{"compound": "Co3Ge", "space_group": "Pm-3m", "method": "HSE06 hybrid DFT", "volume [Å³ per atom]": 12.3}
{"compound": "RbRaF6", "space_group": "Pm-3, No. 200", "system": "+2% uniaxial strain along [001]", "method": "GGA-PBEsol", "volume [Å³ per atom]": 17.4}
{"compound": "Hg2ZnCd3Se6", "space_group": "P1, No. 1", "method": "GGA-PBEsol", "volume [Å³ per atom]": 27.3}
{"compound": "RbCd4P2As", "space_group": "R-3m", "system": "+1% biaxial strain in the (0001) plane", "method": "DFT-LDA", "volume [Å³ per atom]": 24.6}
{"compound": "trigonal Se", "system": "-0.8% biaxial strain in the (11-20) plane", "method": "r2SCAN+rVV10", "volume [Å³ per atom]": 26.7, "experimental value": "unstrained Se (P3121): volume 26.10 Å³/atom (diffraction)"}
{"compound": "La2Zn3Ge", "space_group": "Pmm2, No. 25", "method": "r2SCAN+SOC", "volume [Å³ per atom]": 23.4}
{"compound": "CdHg2S3", "space_group": "P3m1, No. 156", "method": "DFT-LDA", "volume [Å³ per atom]": 23.8}
{"compound": "Pt2NiCuAl2", "space_group": "R3m, No. 160", "method": "r2SCAN meta-GGA", "volume [Å³ per atom]": 16.1}